First-principles data

## monoclinic LaScO3 [C2/c]
PBEsol results
theoretical smallest direct gap: 4.002 eV
experimental value: LaScO3 (Pnma): band gap = 6.0 eV (onset of optical conductivity)

## trigonal Ga3P2As [P3m1]
GW (G0W0@PBE) results
theoretical smallest direct gap: 1.803 eV

## Mg2CaI6, 2D sheet
HSE06 results
theoretical smallest direct gap: 4.694 eV

## trigonal Zn2SSe [P3m1]
PBE results
theoretical smallest direct gap: 1.333 eV

## BiScO3 [R3c]
GW (G0W0@PBEsol) results
theoretical smallest direct gap: 4.085 eV

## CuAu-ordered GaInP2 [P-4m2]
GW (G0W0@PBE) results
theoretical smallest direct gap: 1.428 eV
experimental value: Ga0.5In0.5P (alloy, F-43m): band gap = 1.9 eV (298 K, direct, random alloy (disordered Ga/In))

## orthorhombic SnHfPb2O6 [Pmm2]
PBEsol results
theoretical smallest direct gap: 2.685 eV

## chalcopyrite MgSnAs2 [I-42d]
LDA results
theoretical smallest direct gap: 0.357 eV

## Y3C2Br [P-3m1], -1.5% biaxial strain in the (0001) plane
PBEsol results
remark: doubtful: the gap is so narrow that the bands may be crossed or inverted
theoretical smallest direct gap: 0.063 eV

## tetragonal Al2Ga4P3Sb3 [P-4m2], uniaxial strain ε = +2.4% along [110]
HSE06@PBE results
theoretical smallest direct gap: 0.774 eV

## orthorhombic SnGe3Si2N8 [Imm2], biaxial ε_∥ = -1%, (001) plane
HSE06@PBE results
theoretical smallest direct gap: 3.660 eV

## LiAgP2S6 [C2], -1.5% biaxial strain in the (010) plane
PBEsol results
theoretical smallest direct gap: 1.501 eV

## B3 CaS
HSE06 results
theoretical smallest direct gap: 4.748 eV
experimental value: CaS (NaCl structure, Fm-3m): smallest direct gap = 5.34 eV (2 K, at X)

## AlGa3P4 [P-43m], +3% biaxial strain in the (001) plane, other dimensions held
HSE06@PBE results
theoretical smallest direct gap: 2.175 eV

## trigonal Hg2SSe [P3m1], biaxial ε_∥ = -1%, (0001) plane
r2SCANh results
remark: doubtful: the k-mesh, or the interpolation on it, may be too coarse
theoretical smallest direct gap: 0.250 eV

## monoclinic SiGe3O8 [C2], uniaxial strain ε = +3% along [100]
PBE0 results
theoretical smallest direct gap: 6.443 eV

## orthorhombic MgCaAsI [Pmm2], biaxial ε_∥ = +3%, (001) plane
GW (G0W0@PBE) results
theoretical smallest direct gap: 2.296 eV

## rhombohedral SnCdO3 [R32]
PBE0@PBE results
theoretical smallest direct gap: 2.814 eV
experimental value: SnCdO3 (Pnma): band gap = 3.0 eV (powder)

## rhombohedral AlScO3 [R3c], biaxially strained by +1.6% in the (0001) plane, cell otherwise fixed
optB86b-vdW results
theoretical smallest direct gap: 4.756 eV

## rhombohedral BiCsF4 [R-3m], 6 GPa
HSE06@PBE results
theoretical smallest direct gap: 6.071 eV

## rhombohedral TiMg2GeO6 [R3]
PBE results
theoretical smallest direct gap: 3.215 eV

## SrSn3O4 [Cm]
SCAN results
theoretical smallest direct gap: 1.054 eV

## zinc-blende SiGe [F-43m], +1.2% biaxial strain in the (110) plane
GW (G0W0@PBE) results
theoretical smallest direct gap: 1.820 eV

## rhombohedral Zn3Cd2S5 [R3m], biaxial ε_∥ = -2%, (11-20) plane
mBJ results
theoretical smallest direct gap: 2.994 eV